formula	symmetry	case	functional	remark	result	experiment
trigonal Ni3In2	P-3m1, trigonal	-	PBEsol	-	density of states within about 0.2 eV of the Fermi energy 0.815 states/eV per atom; G_Hill 22.24 GPa; Young's modulus E in the Hill approximation 63.07 GPa; elastic stiffness c11 174.4 GPa; elastic stiffness c12 131.6 GPa; elastic stiffness c13 87.62 GPa	-
Zr6C	P-31m	-	MS0	-	density of states within about 0.2 eV of the Fermi energy 0.796 states/eV per atom	-
B2 PdAl	Pm-3m, cubic	-	optB88-vdW	-	density of states within about 0.2 eV of the Fermi energy 0.321 states/eV per atom; Fermi velocity averaged over the Fermi surface 10.50 10⁵ m/s	-
orthorhombic TiNb2Ge	Cmcm, orthorhombic	-	HSE06	-	density of states within about 0.2 eV of the Fermi energy 0.469 states/eV per atom; G_Hill 40.41 GPa; Young's modulus E in the Hill approximation 112.5 GPa; Voigt-Reuss-Hill Poisson ratio ν_VRH 0.392; longitudinal acoustic velocity (polycrystalline average) 5.442 km s⁻¹; polycrystalline shear wave velocity 2.292 km s⁻¹	-
tetragonal FePt4Zn	P4/mmm, tetragonal	-3% biaxial strain in the (001) plane	HSE06	-	density of states within about 0.2 eV of the Fermi energy 0.332 states/eV per atom; spin polarisation near the Fermi level -17.75 %; largest on-site spin moment 3.480 μB	-
L12-ordered Fe3Pt	-	+1.5% uniaxial strain along [110]	r2SCAN	doubtful: the cells may differ in a second way, such as a distortion that only some of them made, so their differences needn't come from the stated change	density of states within about 0.2 eV of the Fermi energy 0.675 states/eV per atom	-
gamma′-trinickel aluminide	-	-2% biaxial strain in the (001) plane	r2SCAN	-	density of states within about 0.2 eV of the Fermi energy 0.592 states/eV per atom; Fermi velocity averaged over the Fermi surface 3.088 10⁵ m/s; spin polarisation near the Fermi level -63.99 %; largest on-site spin moment 0.331 μB; strain-induced change in total energy 7.304 meV atom⁻¹; average in-plane stress (tensile positive) -5.500 GPa	unstrained Ni3Al (cubic Cu3Au type (L1_2), Pm-3m): ordered moment 0.075 μB (for Ni, magnetisation)
trigonal Ni2CoCuIn2	P3m1, trigonal	-	PBEsol	-	density of states within about 0.2 eV of the Fermi energy 0.646 states/eV per atom; spin polarisation near the Fermi level -5.58 %; largest on-site spin moment 0.609 μB	-
monoclinic Ni4Co2AuIn3	Pm, monoclinic	+1.5% biaxial strain in the (001) plane	r2SCAN	-	density of states within about 0.2 eV of the Fermi energy 0.592 states/eV per atom; spin polarisation near the Fermi level -24.55 %; largest on-site spin moment 2.096 μB	-
hexagonal Ti2TaC	P63/mmc, hexagonal	at 10 GPa	r²SCAN+SOC	-	density of states within about 0.2 eV of the Fermi energy 0.835 states/eV per atom	-
tetragonal MnPt4Fe5	P4/m, tetragonal	-	PBEsol	doubtful	density of states within about 0.2 eV of the Fermi energy 0.722 states/eV per atom; largest on-site spin moment 3.267 μB	-
rhombohedral Zr3N2	R-3c, rhombohedral	-	r2SCAN	-	density of states within about 0.2 eV of the Fermi energy 0.428 states/eV per atom	-
orthorhombic ZrNiSi3	Cmmm, orthorhombic	at 3 GPa	PBEsol	-	density of states within about 0.2 eV of the Fermi energy 0.210 states/eV per atom	-
tetragonal IrRu	I41/amd, tetragonal	-	r2SCAN	-	density of states within about 0.2 eV of the Fermi energy 0.848 states/eV per atom; Fermi velocity averaged over the Fermi surface 6.937 10⁵ m/s	-
tetragonal TiPt2Al5	I4/mmm, tetragonal	+1.2% uniaxial strain along [100]	MN12-L	-	density of states within about 0.2 eV of the Fermi energy 0.278 states/eV per atom	-
tetragonal CeBiTe	P4/nmm, tetragonal	-4.5% biaxial strain in the (100) plane, other dimensions held	r2SCAN	doubtful: the cells may be in different spin or electronic states, so their differences needn't come from the stated change	density of states within about 0.2 eV of the Fermi energy 1.738 states/eV per atom; spin polarisation near the Fermi level 86.74 %; largest on-site spin moment 0.780 μB	-